First-principles data

Within PBE+D3(BJ), NaCl-type NaH is found to have a mean atomic volume of 13 A^3/atom. In experiments on it, the volume is 14.53 Å³/atom (diffraction). Ni3Pd (Cmmm) (under 8 GPa) was studied in GGA-PBE, where its mean atomic volume equals 12 A^3/atom. Within GGA-PBEsol, Li3Ge (Fm-3m) (remark: doubtful) is found to have a mean atomic volume of 15 A^3/atom. Within vdW-DF-cx, Sr2TiNbO6 (P4/mmm) is found to have a mean atomic volume of 12 A^3/atom. Within SevenNet-0 (machine-learned potential), cubic SrHfO3 (Pm-3m) (-0.8% uniaxial strain along [110]) is found to have a mean atomic volume of 14 A^3/atom. Within PET-OMat-S (machine-learned potential), Ti2MnSn (Fm-3m) is found to have a mean atomic volume of 17 A^3/atom. Within GGA-PBEsol, Al3V3N8 (P-6) (uniaxially strained by -0.8% along [1-100]) is found to have a mean atomic volume of 12 A^3/atom. InGaTeSe (P2/m) (+1.6% uniaxial strain along [001]) was studied in GGA-PBE, where its mean atomic volume equals 27 A^3/atom.